Computed values

crystal & symmetry & case & theory & remark & result & experimental value \\
\hline
tetragonal FeCoAl₂ & I4₁/amd & - & TM & - & mean density of states in a window of roughly ±0.4 eV centred on EF 0.708 states/eV per atom; near-EF spin polarization -41.24 %; largest local magnetic moment (spin contribution) 0.469 Bohr magnetons & - \\
Cd2HgZnTe4 & Pm & neutral Hg vacancy, 32-atom cell & r2SCAN & doubtful: the moment doesn't fit the electron count, so bands are partly filled on this k-mesh & M_tot per cell 0.752 Bohr magnetons; largest local magnetic moment (spin contribution) 0.108 Bohr magnetons & - \\
Ti₄Nb₃Pt₂ & - & (10-10) film, thickness: approx. 8 Å, indexing: ordered cell & PBEsol & - & workfunction 3.95 eV & - \\
monoclinic CuGaOS(001) slab & P2₁/c & thickness t = 8.8 Å & HLE16 & - & E_vac − E_CBM 4.58 eV & - \\
trigonal Y₃PdAuAgIn₃ & P3 & neutral antisite In on the Y sublattice, 27-atom supercell, elemental reference states & r2SCAN & - & formation energy E_f 1.87 eV & - \\
Ta₂WCo₉ & - & (0001) film, parent-cubic {111} orientation, thickness of about 12 Å, with replacement of the outermost cobalt by ruthenium & PBEsol & doubtful: the average over energy may be far from the value at the Fermi level itself, and can even change the other way & mean density of states in a window of roughly ±0.2 eV centred on EF 1.188 states/eV per atom & - \\
rhombohedral Ni₆AgS₈ & R3̄ & neutral S monovacancy (next to 4 Ni), 30-atom supercell & r²SCAN+rVV10 & - & mean density of states in a window of roughly ±0.4 eV centred on EF 0.509 states/eV per atom & - \\
monoclinic ordered InAs₀.₆Sb₀.₄ & C2/m & - & SCAN+rVV10 & - & calculated energy gap 0.00 eV & InAs0.6Sb0.4 (random alloy without CuPt ordering, F-43m): band gap = 0.12 eV (film, 13 K, photoluminescence) \\
orthorhombic Sr₂Ag₃ZnAl₄ & C222 & substitutional Mg on the Ag site (4-fold site), 1-in-9 replacement & r2SCAN & - & substitutional energy 0.36 eV & - \\
orthorhombic ScNiCu(100) slab & Cmcm & thickness t = 3.9 Å & HSEsol & - & mean density of states in a window of roughly ±0.2 eV centred on EF 0.495 states/eV per atom & - \\
monoclinic MgO₈Cl₂ & P2₁/c & neutral O monovacancy (site 1 of 4), 44-atom supercell & DSH & - & calculated largest energy gap near the Fermi level 10.03 eV; calculated E_gap (HOMO-LUMO) 10.03 eV & - \\
monoclinic SrLa₅Au₆ & C2/m & substitutional Ga on the Au site (next to 6 Au, 6 La and 2 Sr), 1-in-18 replacement & HSE06 & doubtful & substitutional energy 0.36 eV & - \\
hexagonal TiCu₂(101̄0) slab & P6₃/mmc & thickness t = 12.5 Å & PET-OMat-S (machine-learned potential) & - & surface energy γ 1.66 J m-2 & - \\
tetragonal La₃W₂N₆ & I4/mmm & - & r²SCAN+SOC & - & mean density of states in a window of roughly ±0.4 eV centred on EF 0.342 states/eV per atom & - \\
cubic magnesia & Fm3̄m & substitutional Ga on the Mg site, 6.25% Ga doping & vdW-DF-cx & doubtful: the moment doesn't fit the electron count, so bands are partly filled on this k-mesh & M_tot per cell 0.594 Bohr magnetons; largest local magnetic moment (spin contribution) 0.208 Bohr magnetons & - \\
tetragonal thallium gallium selenide & I4/mcm & - & PBEsol+D3 & - & polycrystalline shear modulus in the Voigt-Reuss-Hill approximation 19.88 GPa; Hill Young's modulus EH 50.70 GPa; elastic modulus C11 56.04 GPa; elastic modulus C12 24.26 GPa; elastic modulus C13 21.91 GPa; elastic modulus C33 98.58 GPa & - \\
tetragonal Fe₂PtPd(110) slab & P4/mmm & thickness t = 9.5 Å & PBEsol & - & mean distance to the closest neighbouring atom 2.589 Å; film thickness (nucleus to nucleus) 7.591 Å; minimum nearest-neighbour distance 2.536 Å & - \\
tetragonal ordered Rb₀.₈K₀.₂F(100) slab & I4/mmm & thickness t = 3.9 Å & r2SCAN & - & surface energy γ 0.34 J m-2 & - \\
tetragonal RuPt₄Pd & P4/mmm & - & PET-OMat-S (machine-learned potential) & - & elastic modulus C44 89.25 GPa; isotropic Poisson ratio (VRH) 0.343; isotropic aggregate VP 4.361 km s⁻¹; transverse acoustic velocity vT in polycrystalline form 2.131 km s⁻¹; Debye temperature from elastic wave velocities 287.6 K & - \\
rhombohedral Al₆C₃N₂ & R3̄m & - & PBE0 & - & calculated E_gap (HOMO-LUMO) 1.154 eV & - \\
tetragonal Ti₃NbRu₄ & P4/mmm & neutral Ti monovacancy (site 1 of 2), 32-atom supercell & HSE06 & doubtful & mean density of states in a window of roughly ±0.4 eV centred on EF 0.231 states/eV per atom & - \\
tetragonal AgIn₈(110) slab & I4/mmm & thickness t = 13.9 Å & r2SCAN & - & surface energy γ 0.36 J m-2 & - \\
orthorhombic LuAlSi & Cmcm & neutral Si monovacancy, 36-atom supercell & r²SCAN+SOC & - & mean density of states in a window of roughly ±0.4 eV centred on EF 0.291 states/eV per atom & - \\
trigonal Ti₆Pb₂O & P3̄m1 & - & SevenNet-0 (machine-learned potential) & - & atomic volume 16.9 Å3/atom & - \\